DFT results

Compound  Symmetry  Case  expt.  Functional  Remark  Result
urea (CH4N2O)  P-421m, No. 113  -  optical gap 6.18 eV (optical data)  r2SCAN+D3(BJ)  -  theoretical minimum direct energy gap 5.632 eV
BaCa3Te4  Cmmm, No. 65  -  -  DD-RSH-CAM  -  theoretical minimum direct energy gap 2.542 eV
Al2TiO5  Pnnm, No. 58  -  -  DFT (PBEsol)  -  theoretical minimum direct energy gap 3.705 eV
MoSe2  P-6m2, No. 187  at 4 gigapascals  MoSe2 (2H, P63/mmc) at ambient pressure: smallest direct gap 1.6 eV  r2SCAN+D3(BJ)  -  theoretical minimum direct energy gap 1.603 eV
C4H6N2S3  P21/c  -  -  mBEEF  -  theoretical minimum direct energy gap 3.183 eV
Si2N2O  Cmc21  +3.6% shear strain between [100] and [010]  -  HSE06 hybrid DFT  -  theoretical minimum direct energy gap 6.591 eV; orientationally averaged effective hole mass (harmonic average) 2.121 m_0; E_strain 3.865 meV atom⁻¹; shear component of the stress tensor 2.887 GPa
Ca2Ni2O5  P4/mmm, No. 123  (110) biaxial strain, ε∥ = +3.6%, ε⊥ = 0  -  HSEsol  doubtful  theoretical minimum direct energy gap 0.797 eV
LaLu2TaO7  Cmcm, No. 63  (001) biaxial strain, ε∥ = +1.5%, ε⊥ = 0  -  r2SCAN0  -  theoretical minimum direct energy gap 6.419 eV; median of the energy distribution of optical transitions 11.59 eV
TiSeS4  P2/m, No. 10  using the ZrSeS4 cell parameters  -  TASK  -  theoretical minimum direct energy gap 0.884 eV
HgZn4S2Te3  Cm, No. 8  -1.5% (001) biaxial strain  -  HSE06 hybrid DFT  -  theoretical minimum direct energy gap 1.476 eV; E_strain 3.460 meV atom⁻¹; ⟨σ∥⟩ (tension positive) -1.304 GPa
ZrPt2Se6  C2/m, No. 12  +2.4% (001) biaxial strain  -  GW (G0W0 from HSE06)  -  theoretical minimum direct energy gap 1.344 eV
HgGaBr4  P-1, No. 2  -  -  PBE0  -  theoretical minimum direct energy gap 4.261 eV
PbSrSc4O8  P-31m, No. 162  using the BaSrSc4O8 cell parameters  -  DFT (PBEsol)  -  theoretical minimum direct energy gap 3.178 eV
C4H15B11Br6Sn  P-1, No. 2  -  -  DD-RSH-CAM  -  theoretical minimum direct energy gap 6.561 eV
K2LiAg3V2O8  P-4  -  -  LC-ωPBE  -  theoretical minimum direct energy gap 8.528 eV
YF3  P63/mmc, No. 194  using the PuF3 cell parameters  -  PBEsol+U+D3(BJ)-ATM  -  theoretical minimum direct energy gap 7.043 eV
cubic Hf3N4  -  uniaxial strain ε = -1.2% along [111]  unstrained Hf3N4 (cubic Th3P4 type, I-43d): band gap 1.8 eV (nearly direct; spectroscopy combined with theory, soft X-ray spectroscopy)  HSE06 hybrid DFT  -  theoretical minimum direct energy gap 1.949 eV; orientationally averaged effective hole mass (harmonic average) 0.486 m_0; E_strain 1.560 meV atom⁻¹; stress along the uniaxial loading direction (positive for tension) -3.935 GPa
Ba8Sn3GeP8  P1  -0.8% biaxial strain in the (001) plane  -  r2SCAN meta-GGA  -  theoretical minimum direct energy gap 0.646 eV
LiCoCl3  Cmc21, No. 36  AFM stacking of FM (001) layers  -  HSE06+D3(BJ)  -  theoretical minimum direct energy gap 4.201 eV; highest spin magnetic moment among all atomic sites 2.645 μB
C2H6Cl2STe  P21, No. 4  -  -  HSE06+D3  -  theoretical minimum direct energy gap 3.419 eV
BaZnO2  P3121  -  -  r2SCAN+rVV10  -  theoretical minimum direct energy gap 2.826 eV
Ag2CuPO4  P1, No. 1  -  -  ωB97X  -  theoretical minimum direct energy gap 7.175 eV
Zr2Br5Cl  Amm2, No. 38  -  -  HSE06+D3(BJ)  -  theoretical minimum direct energy gap 1.138 eV
Cs2InH5  P4/mmm  +1% uniaxial strain along [110]  -  DSH  -  theoretical minimum direct energy gap 4.149 eV